formula; space group; case; method; remark; result; observed
In2Al2AsSb3; Pmm2; -; MACE-MPA-0 (machine-learned potential); -; heat of formation -0.18 eV atom⁻¹; -
Cs6O2ICl; P-6m2; -; rev-vdW-DF2; doubtful: it includes the strain energy of another functional's geometry; heat of formation -1.52 eV atom⁻¹; -
tetragonal barium dioxide (001); I4/mmm; slab thickness = 10.1 Å; LAK; -; E_vac − E_CBM 1.72 eV; -
Janus SnSSe; -; 2D slab, 5 monolayers; RPBE+D3; doubtful: the run may have ended in a false, metastable or unconverged electronic or spin state; theoretical VBM–CBM gap 0.26 eV; SnSSe (alloy, P-3m1): band gap = 1.59 eV (nanostructure, diffuse reflectance)
SnGeSi14; P-42m; aluminum replacing silicon (site 1 of 5), 1 in every 28 substituted; LDA; -; theoretical energy separation between the highest filled and lowest empty states 0.000 eV; -
Ca3BN3 (110); P4/mmm; slab thickness = 12.5 Å; PBEsol; -; "average nearest-neighbor distance ⟨dNN⟩ 1.885 Å; height difference between the highest and lowest nuclei in the film 10.01 Å; shortest interatomic distance 1.353 Å"; -
TiHf3O8; Fmm2; -; PBE; -; "theoretical widest band gap in the vicinity of the Fermi level 3.405 eV; theoretical energy separation between the highest filled and lowest empty states 3.405 eV"; -
PdPtFe6; P4/mmm; silver replacing platinum, 1 in every 4 substituted; PBE; -; "unit-cell edge length a 5.283 Å; lattice parameter c 3.733 Å; average distance from the impurity site to the 12 nearest atoms 2.661 Å; relative change in volume per atom 0.265 %"; -
GaInN2; P-4m2; germanium replacing gallium, doped at 1 in 8, biaxially strained by -2% in the (001) plane; PBEsol; doubtful: it includes the strain energy of another functional's geometry; substitutional energy 0.80 eV; -
InSbTe3; R3m; 2D slab, 3 monolayers; optB88-vdW; doubtful; D(E) averaged from about 0.2 eV below to about 0.2 eV above EF 0.134 states/eV per atom; -
Cd3MgS2Te2; R3m; -; PBEsol; -; "single-crystal elastic constant C44 12.10 GPa; νH 0.363; polycrystalline longitudinal elastic wave velocity vl 3.690 km s⁻¹; polycrystalline transverse sound velocity 1.712 km s⁻¹; Debye characteristic temperature from elastic data 187.1 K"; -
Mn2BaSb2; I4/mmm; -; PBE; -; maximum spin magnetic moment on a single atom 3.627 μ_B; ordered moment = 3.83 μB (tetragonal ThCr2Si2-type, single crystal, for Mn, 6 K, single-crystal neutron diffraction)